First-principles data

r²SCAN run on BiAsO4 (I41/a) finished: a-axis lattice thermal conductivity at 300 K (r2SCAN, phonon BTE) = 2.92 W m⁻¹ K⁻¹, lattice contribution to the thermal conductivity along b at 300 K (Boltzmann transport, r2SCAN meta-GGA) = 2.92 W m⁻¹ K⁻¹, κL along c at 300 K (r2SCAN-BTE) = 1.96 W m⁻¹ K⁻¹, r2SCAN BTE mean free path Λ50 at 50% thermal conductivity accumulation at 300 K = 5.6 nm, average lattice thermal conductivity κL at 300 K without isotope scattering (Boltzmann transport equation, r2SCAN) = 2.60 W m⁻¹ K⁻¹, four-phonon scattering fraction for heat-carrying modes at 300 K from the Boltzmann transport equation with r2SCAN = 10.8 %
perturbation theory (r2SCAN) run on SnZrO3 (R-3) finished: ε∞ used in AMSET = 4.6
anisotropic Eliashberg theory in r2SCAN run on Al5Ag3 (Cm) finished: r2SCAN superconducting critical temperature from the anisotropic Eliashberg equations with any spin–orbit coupling (SOC) correction applied = 0.0 K
HSE06 run on alpha-MnMoO4-type VCrO4 (C2/m) finished: calculated band gap = 3.66 eV [expt.: VCrO4 (Cmcm): optical gap 2.62 eV (from a Tauc plot for direct transitions, at room temperature, by optical absorption, on a pressed polycrystalline pellet)]
Boltzmann equation in r2SCAN, with Si's mass set to 79 run on Y2SiSe (I41/amd), temperature: 300, grain: 20, mass of: Si, mass: 79.0 (remark: without scattering by electrons; metallic, and in good metals electrons carry most of the heat; the lattice part leaves out scattering by electrons, so may be too high) finished: average lattice thermal conductivity at 300 K (BTE, r2SCAN) with the atomic mass of one element changed = 23.65 W m⁻¹ K⁻¹, largest principal value of the r2SCAN BTE lattice thermal conductivity tensor at 300 K with the mass of one element artificially altered = 26.95 W m⁻¹ K⁻¹, lattice thermal conductivity along the least conductive direction at 300 K (BTE, r2SCAN, one element's atomic mass modified) = 17.04 W m⁻¹ K⁻¹, ratio of maximum to minimum directional lattice thermal conductivity at 300 K from the Boltzmann transport equation with r2SCAN and an altered atomic mass for one element = 1.58, isotopically pure average lattice thermal conductivity at 300 K (r2SCAN, BTE, one element's mass changed) = 25.25 W m⁻¹ K⁻¹, lattice thermal conductivity along the a axis at 300 K from the Boltzmann transport equation in r2SCAN with the atomic mass of one element changed = 26.95 W m⁻¹ K⁻¹
LDA against the same mixture relaxed again run on CrPb2O5 (C2/m), compare: mixture finished: LDA energy relative to the mixture of competing phases = -298 meV/atom
r2SCAN+U run on orthorhombic TiGd2O5 (remark: the magnetic order is undecided) finished: total magnetic moment per atom = 0.00 μ_B/atom
r²SCAN run on Al7Fe5Er (Imm2) finished: shear elastic modulus = 87 GPa, tensile modulus = 212 GPa
PBE0 run on Ba3La4O9 (R3) finished: E_form = -3.16 eV/atom
r2SCAN, for the best-conducting or the mean polarisation run on Ti6CN (P-31c) (remark: above a zero of ε1 at 0.16 eV that is too damped to count) finished: energy of the lowest-lying plasmon mode for the most conducting or the mean polarization = 17.30 eV
strained cells' levels (r2SCAN, without spin-orbit coupling) run on RhLaSe3 (Pnma) finished: deformation potential Ξ of the conduction band = 1.0 eV
Boltzmann equation in the hybrid HSE06, with O's mass set to 100 run on V8O (P42/mnm), temperature: 300, mass of: O, mass: 100.0 (remark: without scattering by electrons; metallic, and in good metals electrons carry most of the heat; the lattice part leaves out scattering by electrons, so may be too high) finished: lattice thermal conductivity along the b axis at 300 K from the Boltzmann transport equation in HSE06 with the atomic mass of one element changed = 14.90 W m⁻¹ K⁻¹, c-axis κL at 300 K (HSE06, phonon BTE, one element's mass modified) = 31.17 W m⁻¹ K⁻¹
r²SCAN run on Ti2Li4O5 (Cmmm) finished: max. atomic moment = 0.50 μB, μ0M = 0.00 T, Fermi-level spin polarization magnitude = 0.00 %, E(lowest non-FM order) − E(FM) = -20 meV per magnetic atom
Boltzmann equation in r2SCAN run on AlGdO3 perovskite finished: Wigner coherence term as a fraction of the total lattice thermal conductivity at 300 K (r2SCAN, Boltzmann transport) = 7.00 %, mean phonon Γ/ω at 300 K (r2SCAN BTE) = 1.80 %
anisotropic Eliashberg theory in r2SCAN run on Hf4GaC2 (P63/mmc) finished: anisotropic Migdal–Eliashberg critical temperature Tc calculated with r²SCAN = 0.2 K
Boltzmann equation in r2SCAN run on TiBi2O5 (Cmc21) finished: Wigner coherence term as a fraction of the total lattice thermal conductivity at 300 K (r2SCAN, Boltzmann transport) = 35.58 %, lattice thermal conductivity anisotropy κ_max/κ_min at 300 K (r2SCAN) = 1.39, lattice thermal conductivity along the least conductive direction at 300 K (r2SCAN) = 1.12 W m⁻¹ K⁻¹, mean phonon Γ/ω (r2SCAN, 300 K) = 6.1 %, Tr(κL)/3 at 300 K from DFT (r2SCAN) and the Boltzmann transport equation = 1.33 W m⁻¹ K⁻¹
Boltzmann equation in the hybrid HSE06 run on SrGd2Se4 (I-42d) finished: coherence fraction κC/κL at 300 K (HSE06, BTE) = 28.01 %, mean relative phonon linewidth at 300 K (BTE, HSE06) = 3.18 %
r²SCAN run on Nb3Si (I-4) finished: theoretical density = 7.47 g cm⁻³, signed distance to the hull of all other phases (positive above) = 46 meV/atom, E_coh per atom = 6.42 eV/atom, Fermi-level density of states = 0.69 per eV per atom [expt.: Nb3Si (Ti3P type, P42/n): density 7.53 g/cm³]
r2SCAN+rVV10 run on SnAsS (P-1) finished: volume per atom = 27.2 A^3/atom
r2SCAN+rVV10 run on ZrY3O6 (11-20) surface (R-3) finished: ionization energy = 3.14 eV
r²SCAN run on trigonal NbLiO3 finished: calculated smallest direct band-gap energy Eg,dir = 4.07 eV [expt.: smallest direct gap 4.0 eV (single crystal, 298 K, direct transition)]
r2SCAN's bands fitted to HSE06's (with spin-orbit coupling) run on ordered Mg0.75Zn0.25O (Pmn21) finished: SOC-included HSE06 gap of the input bands = 4.52 eV
r²SCAN run on ZrSrO3 (Pnma) finished: theoretical density = 5.42 g cm⁻³, signed distance to the hull of all other phases (positive above) = -38 meV/atom, E_coh per atom = 6.79 eV/atom [expt.: density 5.48 g/cm³]
r²SCAN run on Nb2TaB2 (P4/mbm) finished: current spin polarisation (positive for majority spin) = 0.00 %, lowest plasma frequency ωp along any direction = 4.12 eV, maximum directional plasma frequency ωp,max = 5.47 eV, ρλ product = 15.2 10⁻¹⁶ Ω m², resistivity times electron mean free path along the axis where the product is smallest = 11.2 10⁻¹⁶ Ω m², ρ0λ along the worst transport axis = 18.5 10⁻¹⁶ Ω m²